DFT results

In experiments on unstrained Li3Au (Fm-3m), the volume is 15.64 Å³/atom (diffraction). According to DFT-PBE, Li3Au (Fm-3m) (+1.5% uniaxial strain along [001]) has a volume of 15.4 Å³/atom.
Measurements on ZrC (Fm-3m) at ambient pressure find a volume of 12.98 Å³/atom (298 K, diffraction). According to DFT (LDA), B1 ZrC (at 6 GPa) has a volume of 12.3 Å³/atom.
At the PET-OMAD-S (machine-learned potential) level, tetragonal TiPt2Al (#99) shows a volume of 15.5 Å³/atom.
In the lab, LuVO4 (I41/amd) shows a volume of 12.80 Å³/atom (298 K, diffraction). At the DFT (LDA) level, zircon LuVO4 shows a volume of 12.2 Å³/atom.
At the DFT-r2SCAN level, MoSi3C4 (P3m1) shows a volume of 11.0 Å³/atom.
Experiment gives CaO (Fm-3m) at ambient pressure a volume of 13.94 Å³/atom (298 K, diffraction). According to PBE+D3(BJ), rock-salt CaO (#225) (at 20 GPa) has a volume of 12.0 Å³/atom.
Experiment gives Si (Fd-3m) a volume of 20.02 Å³/atom (298 K, diffraction). According to DFT-PBE, hexagonal diamond Si (#194) has a volume of 20.4 Å³/atom.
Experimentally, unstrained Li (Fm-3m) has a volume of 21.35 Å³/atom (diffraction). At the DFT-PBEsol level, Li (Fm-3m) (+3.6% biaxial strain in the (110) plane) shows a volume of 21.1 Å³/atom.
According to WC, half-Heusler TiCoSb (#216) has a volume of 16.7 Å³/atom.
Measurements on unstrained CdSe (P63mc) find a volume of 28.05 Å³/atom (diffraction). At the DFT-PBEsol level, zinc-blende CdSe (#216) ((001)-plane biaxial strain: +1%) shows a volume of 28.3 Å³/atom.
At the DFT-PBEsol level, ScB3N4 (P-43m) shows a volume of 7.7 Å³/atom.
As measured, unstrained NaNCO (R3m) has a volume of 13.93 Å³/atom (diffraction). At the DFT-PBEsol level, rhombohedral NaNCO (#160) ((0001)-plane biaxial strain: -0.75%) shows a volume of 14.0 Å³/atom.
Experiment gives BAs (F-43m) a volume of 13.63 Å³/atom (diffraction). At the DFT-PBE level, cubic BAs shows a volume of 14.0 Å³/atom.
According to rSCAN, zinc-blende AlP (#216) (at 6 GPa) has a volume of 19.3 Å³/atom.
At the PET-OMAD-S (machine-learned potential) level, cubic TaRuSb (#216) shows a volume of 19.1 Å³/atom.
In the lab, TiAg (P4/mmm) shows a volume of 17.17 Å³/atom (diffraction). According to EAM (force field), B11 TiAg (P4/nmm) has a volume of 17.7 Å³/atom.